We ran DFT-PBEsol on YInH₆O₆ (P6̄, No. 174) and found that its mean high-frequency relative permittivity is 3.539, its zero-frequency electronic refractive index (directional average) is 1.881 and its birefringence (ne − no) is 0.126.

We ran PBEsol+D3(BJ) on 4H-SnS₂ and found that its atomic volume is 21.3 Å^3/atom.

We ran PET-MAD-S 1.6 (machine-learned potential) on a (110)-oriented surface of intermetallic AuCuCd₂Pb₂ (F222, No. 22) (4.8 Å film) and found that its surface energy is 0.62 J/m^2.

When Pt₂GeSi (Pmn2₁, No. 31) is calculated with PET-OMat-S (machine-learned potential), the heat of formation is -0.56 eV/atom.

When a (112̄0)-oriented surface of Zn₅S₃Se₂ (R3m, No. 160) (7.7 Å film) is calculated with PET-OMat-S (machine-learned potential), the surface energy is 0.32 J/m^2.

When a (112̄0)-oriented surface of strontium cadmium zinc arsenide SrCdZnAs₂ (P3m1, No. 156) (8.6 Å film) is calculated with HSE06@PBE, the E_vac − E_VBM is 4.29 eV.

We ran DFT-r2SCAN on chlorine incorporated on the sulfur sublattice (site 1 of 2) in Sn₂S₃Te (Ima2, No. 46) (1 in 12) and found that its calculated energy separation between the highest filled and lowest empty states is 0.000 eV.

We ran r²SCAN+SOC on a (100)-oriented surface of alpha-ThSi2-type LaSi₂ (6.4 Å film) and found that its density of electronic states g(E) within roughly 0.2 eV on either side of the Fermi level is 0.603 states/eV per atom.

We ran PBE+D4 on a (110)-oriented surface of lithium hydride LiH (Fm3̄m, No. 225) (4.2 Å film) and found that its surface energy is 0.96 J/m^2.

When a (100)-oriented surface of intermetallic Au₉HgSn₂ (C2, No. 5) (8.8 Å film) is calculated with DFT-PBE, the surface energy is 0.42 J/m^2.

When zinc incorporated on the aluminum sublattice in Al₄Sb₃As (P4̄3m, No. 215) (1 in 16) is calculated with PET-MAD-S 1.6+D3(BJ) (machine-learned potential), the energy of substitution is 0.50 eV.

We ran MACE-MPA-0 (machine-learned potential) on the tantalum zirconium nitride TaZrN (P31m, No. 157) and found that its heat of formation is -1.05 eV/atom.

When molybdenum incorporated on the titanium sublattice in TiNbCN (R3m, No. 160) (1 in 7) is calculated with DFT-r2SCAN, the density of electronic states g(E) within roughly 0.4 eV on either side of the Fermi level is 0.344 states/eV per atom.

When a (112̄0)-oriented surface of In₃PAs₂ (P3m1, No. 156) (6.4 Å film) is calculated with DFT-PBE (remark: doubtful: it includes the strain energy of another functional's geometry), the surface energy is 0.50 J/m^2.

When galena (PbS) (Fm3̄m, No. 225) is calculated with DFT-PBEsol, the longitudinal wave velocity of the polycrystalline aggregate is 3.670 km/s, the polycrystalline transverse sound velocity is 2.043 km/s and the Debye temperature ΘD from the average sound velocity is 229.5 K. When it is measured, the longitudinal speed of sound is 3460 m/s (NaCl type), the transverse speed of sound is 1910 m/s (NaCl type) and the Debye temperature is 227 K (cubic, single crystal).

We ran DFT (LDA) on antimony incorporated on the tin sublattice (site 1 of 3) in SnSiC₂ (P3m1, No. 156) (1 in 9) (remark: doubtful) and found that its total spin moment ms of the cell is 0.001 μ_B and its maximum local spin moment is 0.000 μ_B.

When the (001) surface of Co3Se4 (C2/m) (15.8 Å film) is calculated with DFT-PBEsol, the surface energy is 1.28 J/m^2.

When a neutral In-on-As antisite (site 1 of 4) in In5As4Sb (Cm) (30-atom cell) is calculated with DFT-PBEsol, the average outward breathing displacement of the defect's nearest neighbours is 0.085 Å and the maximum change in position of a host atom is 0.104 Å.

When a (001)-oriented surface of reidite (ZrSiO₄) (10.5 Å film) is calculated with DFT-PBEsol, the electron affinity χ is 3.32 eV.

We ran HSE06@PBE on a two-dimensional crystal of lead selenide PbSe (Cmcm, No. 63) (1 layer) and found that its calculated direct band gap is 1.704 eV. Experimentally, bulk PbSe (rocksalt, Fm-3m) has a smallest direct gap of 0.29 eV (300 K, direct).

When SnGeSe2 (P21/m) is calculated with GLLB-SC (remark: doubtful), the effective mass of electrons is 0.23 m₀.

When a (100)-oriented surface of HfGeO₄ (Cmmm, No. 65) (9.7 Å film) is calculated with HSE06@PBE, the calculated band gap is 2.43 eV.

We ran PET-MAD-S 1.6+D3(BJ) (machine-learned potential) on indium incorporated on the hafnium sublattice in hafnium tin sulfide HfSnS₄ (P3m1, No. 156) (1 in 4) and found that its energy of substitution is 4.62 eV.

We ran DFT (LDA) on a sheet of TiSnSe4 (P2/m) (2 layers) and found that its cleavage energy Ecl is 0.31 J/m^2.

We ran DFT (LDA) on Sb₃O₇F (Cmmm, No. 65) and found that its heat of formation is -1.49 eV/atom.

When a two-dimensional crystal of ZrSnSTe₃ is calculated with DFT (LDA), the density of electronic states g(E) within roughly 0.4 eV on either side of the Fermi level is 0.321 states/eV per atom.

When the aluminum indium nitride Al₂InN₃ (Cmc2₁, No. 36) is calculated with DFT-r2SCAN, the bulk elastic modulus is 186 GPa.

When a neutral Te vacancy (site 2 of 2) in Zn3SeTe2 (Cmc21) (24-atom cell, from the pure elements) is calculated with DFT-PBEsol (remark: doubtful: it includes the strain energy of another functional's geometry), the E_f is 3.12 eV.

We ran DFT-r2SCAN on a neutral phosphorus vacancy in FePI (Pmn2₁, No. 31) (24-atom cell) and found that its total spin moment ms of the cell is 5 μ_B and its maximum local spin moment is 2.112 μ_B.

When ε-InSe (P6̄m2, No. 187) is calculated with vdW-DF2, the calculated direct band gap is 0.203 eV. Measurements on it find a band gap of 1.31 eV (4 K, near-band-edge photoluminescence peak).

When germanium incorporated on the aluminum sublattice in intermetallic CoAl (P4/mmm, No. 123) (under -0.5% of biaxial strain in the (001) plane, 1 in 16) is calculated with DFT-PBE, the maximum local spin moment is 0.074 μ_B.

We ran DFT (LDA) on a two-dimensional crystal of molybdenum vanadium telluride MoVTe₄ (Pmma, No. 51) (2 layers) and found that its work function Φ is 5.23 eV.